L10 FePt [#123]
functional: PW91
D(E) averaged from about 0.2 eV below to about 0.2 eV above EF: 0.630 states/eV per atom
mean magnitude of the group velocity on the Fermi surface: 5.259 10⁵ m/s
spin polarisation near the Fermi level: -35.14 %
maximum local spin moment: 2.881 μB
measured: ordered moment = 2.8 μB (for Fe, by neutron diffraction, on a bulk sample)

HfN [#225], with the lattice vectors of InN
functional: optB88-vdW
D(E) averaged from about 0.2 eV below to about 0.2 eV above EF: 0.358 states/eV per atom
mean magnitude of the group velocity on the Fermi surface: 9.604 10⁵ m/s
isotropic shear modulus μ (Hill approximation): 109.7 GPa
VRH-averaged elastic modulus E: 269.8 GPa
elastic stiffness c11: 345.3 GPa
elastic stiffness c12: 76.33 GPa
measured: unstrained HfN (cubic, Fm-3m): shear modulus = 202 GPa; unstrained HfN (rock salt, Fm-3m): Young's modulus = 498 GPa (orientation average from single-crystal elastic constants), C11 = 679 GPa, C12 = 119 GPa

PtCoSi₂ [#26], [100] axis strained uniaxially by +1.2%
functional: GGA-PBEsol
D(E) averaged from about 0.2 eV below to about 0.2 eV above EF: 0.215 states/eV per atom

Ge₃C [#10]
functional: GGA-PBEsol
D(E) averaged from about 0.2 eV below to about 0.2 eV above EF: 0.161 states/eV per atom

CdI2-type PdTe₂, 1 GPa
functional: GGA-PBEsol
D(E) averaged from about 0.2 eV below to about 0.2 eV above EF: 0.493 states/eV per atom

Cu3Au-type Nb₃Si
functional: GGA-PBEsol
D(E) averaged from about 0.2 eV below to about 0.2 eV above EF: 0.986 states/eV per atom
mean magnitude of the group velocity on the Fermi surface: 3.035 10⁵ m/s

Sr₂ZrRuO₆ [#12], [001] axis strained uniaxially by -1.6%
functional: GGA-PBE
D(E) averaged from about 0.2 eV below to about 0.2 eV above EF: 0.271 states/eV per atom
spin polarisation near the Fermi level: -98.77 %
maximum local spin moment: 1.407 μB
E_strained − E_unstrained: 2.257 meV atom⁻¹
stress along the uniaxial loading direction (positive for tension): -3.256 GPa

AgIn2 [I4/mmm], at 2 GPa
functional: DFT-LDA
D(E) averaged from about 0.2 eV below to about 0.2 eV above EF: 0.383 states/eV per atom
mean magnitude of the group velocity on the Fermi surface: 12.13 10⁵ m/s

Pb2TiMnO6 [P4/mmm], +2% biaxial strain in the (001) plane, other dimensions held
functional: GGA-PBE
remark: doubtful
D(E) averaged from about 0.2 eV below to about 0.2 eV above EF: 0.194 states/eV per atom
spin polarisation near the Fermi level: 88.92 %

La₂FeAlO₆ [#123], 10 GPa
functional: GGA-PBE
D(E) averaged from about 0.2 eV below to about 0.2 eV above EF: 0.253 states/eV per atom
spin polarisation near the Fermi level: -56.93 %

ordered Sn₀.₁Si₀.₄Ge₀.₅ [#160], -0.5% isotropic strain within the (101̄0) plane
functional: AM05
D(E) averaged from about 0.2 eV below to about 0.2 eV above EF: 0.049 states/eV per atom

Rb2Sn2O5 [P4/mmm]
functional: GGA-PBE
D(E) averaged from about 0.2 eV below to about 0.2 eV above EF: 0.083 states/eV per atom
isotropic shear modulus μ (Hill approximation): 33.41 GPa
VRH-averaged elastic modulus E: 85.75 GPa
elastic stiffness c11: 121.0 GPa
elastic stiffness c12: 92.25 GPa
elastic stiffness c13: 27.68 GPa